HSE06 hybrid DFT gives Pb2MgF6 in P21/c a calculated band gap E_g of 6.06 eV.
DFT (PBE) gives Na₂LiTaO₄ (sodium lithium tantalum oxide) in #15 a calculated band gap E_g of 4.71 eV.
r2SCANh gives CsCl-type lead monosulfide a calculated band gap E_g of 0.00 eV. In the lab, PbS (NaCl type, Fm-3m) shows a band gap of 0.42 eV.
r2SCAN+rVV10 predicts that CrO(OH) (chromium(III) oxyhydroxide) in #198 has a calculated band gap E_g of 1.96 eV. As measured, CrO(OH) (phase not stated) has an optical gap of 3.0 eV (n-type inner layer of passive film on Cr, pH 8.5 buffer, photocurrent spectroscopy).
r2SCAN meta-GGA gives Ni4Be3H in I-4m2 a calculated band gap E_g of 0.00 eV.
HSE06 hybrid DFT gives beta-Cu2HgI4 in I-42m a calculated band gap E_g of 1.80 eV. In experiments on Cu2HgI4 (I-42m), the band gap is 1.96 eV (film, optical measurement).
r2SCAN meta-GGA predicts that Tl₂PtS₂ (thallium platinum sulfide) in #55 has a calculated band gap E_g of 0.12 eV.
r2SCAN meta-GGA gives Y2CuAgSb4 in I-42m (no spin) a calculated band gap E_g of 0.00 eV.
HSE06 hybrid DFT predicts that CrO₃ (chromic anhydride) in #146 has a calculated band gap E_g of 2.15 eV. When CrO3 (Ama2) is measured, the optical gap is 2.0 eV (crystalline).
r2SCAN meta-GGA predicts that La₂Pd₃Ge₅ (lanthanum palladium germanide) in #72 has a calculated band gap E_g of 0.00 eV.
r2SCAN+rVV10 predicts that Rb₃(OH)₃·2H₂O in #8 has a calculated band gap E_g of 3.81 eV.
r2SCAN meta-GGA predicts that Gd3Os in Pnma has a calculated band gap E_g of 0.00 eV.
r2SCAN+U predicts that Ca2TiSiO6 in Fm-3m has a calculated band gap E_g of 2.97 eV.
r2SCAN meta-GGA gives LiNi₃Fe₂O₈ (lithium nickel iron oxide) in #8 a calculated band gap E_g of 0.29 eV.
G0W0 with spin-orbit coupling gives Tl5Te2I in I4/mcm a calculated band gap E_g of 0.78 eV.
HSE06 hybrid DFT gives RaMg₂As₂ (radium magnesium arsenide) in #164 a calculated band gap E_g of 1.70 eV.
r2SCAN+D4 gives SbBr₄Cl in #2 a calculated band gap E_g of 1.03 eV.
HSE06 hybrid DFT gives BaSrAu₄O₄ (barium strontium gold oxide) in #119 a calculated band gap E_g of 2.29 eV.
HSE06 hybrid DFT gives Tl3SbS3 in R3m a calculated band gap E_g of 1.02 eV. Experiment gives Tl3SbS3 (R3m) a band gap of 1.78 eV (optical spectroscopy).
r2SCAN meta-GGA gives NaBaZn3As3 in P4/nmm a calculated band gap E_g of 0.29 eV.
DD-r2SCANH predicts that KPO₃ (potassium metaphosphate) in #19 has a calculated band gap E_g of 9.95 eV.
HSE06 hybrid DFT gives CaAlSiN₃ (calcium aluminum silicon nitride) in #7 a calculated band gap E_g of 4.85 eV. Experimentally, CaAlSiN3 (alloy, Cmc21) has a band gap of 5.0 eV.
HSE06 hybrid DFT gives Ga₂ZrTe₄ (gallium zirconium telluride) in #164 a calculated band gap E_g of 0.26 eV.
r2SCAN meta-GGA predicts that Li₆NBr₃ in #225 has a calculated band gap E_g of 2.81 eV.